{"formula": "O4 Sc1 Ta1", "sg": "P21", "xc": "PBE", "formation energy [eV/atom]": -3.21}
{"formula": "Bi2 In1 Sb1 Se6", "case": "atomically thin sheet", "xc": "PBEsol", "formation energy [eV/atom]": -0.35}
{"formula": "C1 Pb1 Si1 Sn1", "sg": "P3m1", "xc": "PBEsol", "remark": "doubtful: it includes the strain energy of another functional's geometry", "formation energy [eV/atom]": 0.41}
{"formula": "ordered Zr0.5Ti0.5TaSi2", "sg": "Pmm2", "xc": "PET-OMat-S (machine-learned potential)", "formation energy [eV/atom]": -0.38}
{"formula": "GaAlO3", "sg": "R32", "xc": "SevenNet-0 (machine-learned potential)", "formation energy [eV/atom]": -2.44}
{"formula": "Fe1 Ti1", "sg": "Pm-3m", "lab value": "formation enthalpy -45 kJ/mol (at 298 K, by solution calorimetry)", "xc": "LDA", "formation energy [eV/atom]": -0.55}
{"formula": "La1 Na1 O6 Zr2", "sg": "Amm2", "xc": "LDA", "formation energy [eV/atom]": -3.47}
{"formula": "Ag1 Au1", "sg": "P-6m2", "lab value": "Ag0.5Au0.5 (alloy, Fm-3m): formation enthalpy -0.95 kcal/mol (solid solution)", "xc": "LDA", "formation energy [eV/atom]": -0.03}
{"formula": "Janus SnSSe", "xc": "LDA", "formation energy [eV/atom]": -0.41}
{"formula": "Al2 Lu1 O6 Sc1", "sg": "P21/c", "xc": "PBEsol", "formation energy [eV/atom]": -3.13}
{"formula": "Ag1 Ge1 Na1 S3", "sg": "P21", "xc": "r2SCAN+D3(BJ)", "remark": "doubtful: it includes the strain energy of another functional's geometry", "formation energy [eV/atom]": -0.68}
{"formula": "ordered HgSe0.25Te0.75", "sg": "I-42m", "xc": "PET-MAD-S 1.6 (machine-learned potential)", "formation energy [eV/atom]": -0.22}
{"formula": "SiSn", "sg": "P-3m1", "xc": "SCAN", "remark": "doubtful: it includes the strain energy of another functional's geometry", "formation energy [eV/atom]": 0.23}
{"formula": "SnSi3O8", "sg": "Fmm2", "xc": "PBE", "remark": "doubtful: it includes the strain energy of another functional's geometry", "formation energy [eV/atom]": -2.29}
{"formula": "Pb2 Se2 Sn1 Te1", "sg": "Immm", "xc": "r2SCAN+rVV10", "remark": "doubtful: it includes the strain energy of another functional's geometry", "formation energy [eV/atom]": -0.54}
{"formula": "NaLiTa2O6", "sg": "R3", "xc": "PBE", "formation energy [eV/atom]": -2.66}
{"formula": "NaVPO5", "sg": "C2/c", "case": "spins ferromagnetic", "xc": "r2SCAN", "formation energy [eV/atom]": -2.60}
{"formula": "WC-type NbN", "sg": "P-6m2", "lab value": "NbN (phase not stated): formation enthalpy -59 kcal/mol (298 K)", "xc": "RPBE", "remark": "doubtful: it includes the strain energy of another functional's geometry", "formation energy [eV/atom]": -0.98}
{"formula": "Al5P3AsSb", "sg": "R3m", "xc": "PBEsol", "remark": "doubtful: it relaxed to a cell whose proportions differ from the given one's by over 8%", "formation energy [eV/atom]": -0.40}
{"formula": "ordered Zr0.25Ti0.75Si2", "sg": "Amm2", "xc": "SevenNet-l3i5 (machine-learned potential)", "formation energy [eV/atom]": -0.60}
{"formula": "ordered Zr0.5Ti0.5Si2", "sg": "C2/m", "xc": "LDA", "formation energy [eV/atom]": -0.69}
{"formula": "Hf1 N3 Ru2", "sg": "P-3m1", "xc": "r2SCAN", "remark": "doubtful", "formation energy [eV/atom]": -0.36}
{"formula": "O5 Ru1 W1", "sg": "Amm2", "xc": "PBEsol", "formation energy [eV/atom]": -1.62}
{"formula": "Al2 O6 Sr1 Zr1", "sg": "I-42m", "xc": "r2SCAN", "formation energy [eV/atom]": -3.30}
{"formula": "Ca2 Pb1 Sn5", "sg": "Pmmm", "xc": "PBEsol", "formation energy [eV/atom]": -0.45}
{"formula": "MnRh6Co", "sg": "P-6m2", "xc": "PBE", "formation energy [eV/atom]": -0.03}
{"formula": "Li6NiB4O10", "sg": "P-1", "xc": "PBE+U", "formation energy [eV/atom]": -2.55}
{"formula": "Au1 Ba1 Gd1 Se3", "sg": "Cmcm", "xc": "PBE+U", "formation energy [eV/atom]": -1.75}
{"formula": "Ag2 Se2 Tl1", "sg": "I4/mmm", "xc": "vdW-DF-cx", "formation energy [eV/atom]": -0.14}
{"formula": "C1 Hf2 N2 Zr1", "sg": "C2/m", "case": "C2/m ordered phase", "xc": "LDA", "remark": "doubtful: it includes the strain energy of another functional's geometry", "formation energy [eV/atom]": -1.84}
{"formula": "Pt1 Sn3 Te8", "sg": "P-3m1", "xc": "LDA", "formation energy [eV/atom]": -0.18}
{"formula": "As1 Ga1 Tb1", "sg": "P-6m2", "xc": "PBEsol", "formation energy [eV/atom]": -0.71}